crystal  space group  case  theory  remark  result  lab value
Sn2Cd3Se2Te3  No. 166  using the Sn2Ge3Se2Te3 cell parameters  HSE06  -  calculated bandgap energy 0.00 eV  -
Ni7Cu2  No. 162  8 GPa  HSE06  doubtful: the cells may be in different spin or electronic states, so their differences needn't come from the stated change  density of electronic states g(E) within roughly 0.2 eV on either side of the Fermi level 0.336 states/eV per atom; spin polarisation of the electronic states near the Fermi level -33.37 %; largest local magnetic moment (spin contribution) 0.871 Bohr magnetons  -
ordered Mg0.5Cd0.5S0.75Se0.25  No. 38  -  r2SCAN  -  calculated bandgap energy 2.17 eV  -
TiCoCu  No. 107  biaxially strained by +1.6% in the (001) plane  PBEsol+DMFT  -  long-time d-shell moment in the paramagnet (maximum over sites) 0.390 Bohr magnetons; maximum equal-time d-shell moment 1.619 Bohr magnetons; quasi-particle mass in units of the bare band mass 1.513  -
hexagonal Gd2O3  No. 164  -  DD-r²SCANH  doubtful: the k-points may have missed a band edge, or a crossing of bands  calculated bandgap energy 6.11 eV  Gd2O3 (Ia-3): band gap = 5.4 eV (at an unstated temperature)
CoNi4Al5  P3m1  -1.2% biaxial strain in the (0001) plane  HSE06  -  magnetic moment per atom 0.25 μ_B/atom  -
ReIr3  No. 194  -  RPA@r²SCAN  doubtful: it includes the strain energy of another functional's geometry  formation energy from the elements -0.15 eV per atom  -
NiAu3In  I4mm  at 20 GPa  r2SCAN  -  lattice parameter along the a axis 3.022 Å; lattice parameter c 16.59 Å; density 16.75 g cm⁻³; mean nearest-neighbour distance 2.660 Å; minimum first-shell coordination distance d_min of In 2.803 Å; longest In–neighbour distance in the first coordination sphere 3.626 Å  -
Sr2Rh2Pt  No. 71  using the Sr2Rh2Ni cell parameters  r2SCAN  -  density of electronic states g(E) within roughly 0.2 eV on either side of the Fermi level 0.775 states/eV per atom  -
Co6HfTaTiSi6  No. 42  5 GPa  PET-OMat-S (machine-learned potential)  -  volume 12.7 Å3/atom  -
PbGe2Te3  No. 11  -  BLYP  doubtful: so small a gap may close between the k-points  calculated bandgap energy 0.07 eV  -
EuCuSF  No. 129  -1% uniaxial deformation along [001]  PET-OMat-S (machine-learned potential)  -  strain energy per atom 0.401 meV atom⁻¹; uniaxial stress (tension positive) -0.736 GPa  -
Pd2NiSi4  No. 12  +1.6% uniaxial deformation along [100]  rev-vdW-DF2  -  density of electronic states g(E) within roughly 0.2 eV on either side of the Fermi level 0.344 states/eV per atom  -
Ti4CoNi3  No. 8  ordered, space group Cm, 25% unlike pairs  PBEsol  -  density of electronic states g(E) within roughly 0.4 eV on either side of the Fermi level 0.845 states/eV per atom; relative energy vs. the Cm ordering with 50% heteroatomic pairs -4.794 meV atom⁻¹  -
GaAlO3  Cmc21  -  r²SCAN+D3(BJ)  -  volume 9.8 Å3/atom  -
ZrPtSe4  P2/m  -  HSE06  -  calculated Eg^dir 1.132 eV  -
HfNbLiCuSn4  No. 25  -  AM05  doubtful: it includes the strain energy of another functional's geometry  formation energy from the elements -0.17 eV per atom  -
RbMg2Zn2As3  No. 115  -  PBEsol  -  formation energy from the elements -0.46 eV per atom  -
Ni5AgSe  P4/mmm  -  PBEsol  -  volume 12.5 Å3/atom  -
Bi2SO5  P1  -  SevenNet-l3i5 (machine-learned potential)  -  volume 15.0 Å3/atom  -
C4H11NO2S  Pmn21  -  HSE06+D3  doubtful: two programs disagree under rVV10  volume 8.5 Å3/atom  volume = 8.89 Å³/atom (100 K, diffraction)
double perovskite Ba2MnMoO6  -  -  PBEsol  -  magnetic moment per atom 0.34 μ_B/atom  -
BeAg2GeTe4  No. 40  -  HSE06  -  calculated Eg^dir 0.579 eV  -
InGaAs2  Pmm2  -  OFR2  doubtful  mean Fermi speed 10.32 10⁵ m/s  -